Crystal & Symmetry & experimental value & Theory & RPA equilibrium volume [A^3/atom] \\
\hline
hillite Ca$_{2}$Zn(PO$_{4}$)$_{2}$·2H$_{2}$O & - & - & the RPA on the volume (on r2SCAN's orbitals) & 9.77 \\
Ni$_{7}$B$_{3}$ & P6$_{3}$mc & - & the RPA on the volume (on r2SCAN's orbitals) & 9.17 \\
Au$_{5}$Tl & P6/mmm & - & the RPA on the volume (on r2SCAN's orbitals) & 20.59 \\
Na2BO2(OH) & Pnma & volume = 10.67 Å³/atom (diffraction) & the RPA on the volume (on PBEsol's orbitals) & 10.59 \\
La2SnTe & I41/amd & - & the RPA on the volume (on r2SCAN's orbitals) & 34.04 \\
CsB$_{6}$ & Pm$\bar{3}$m & - & the RPA on the volume (on r2SCAN's orbitals) & 11.67 \\
ThNi$_{2}$ & Cmmm & ThNi2 (P6/mmm): volume = 17.50 Å³/atom (diffraction) & the RPA on the volume (on r2SCAN's orbitals) & 18.60 \\
Mg$_{3}$Ga$_{2}$Se$_{6}$ & R3 & - & the RPA on the volume (on r2SCAN's orbitals) & 25.99 \\
gamma-ZrNiH$_{3}$ & - & - & the RPA on the volume (on r2SCAN's orbitals) & 7.88 \\
pyrochlore Y$_{2}$Hf$_{2}$O$_{7}$ & Fd$\bar{3}$m & - & the RPA on the volume (on r2SCAN's orbitals) & 12.91 \\
Ti$_{6}$Ge$_{5}$ & Ibam & volume = 16.00 Å³/atom (diffraction) & the RPA on the volume (on r2SCAN's orbitals) & 15.87 \\
BaMgSe$_{2}$ & Cmcm & - & the RPA on the volume (on r2SCAN's orbitals) & 29.41 \\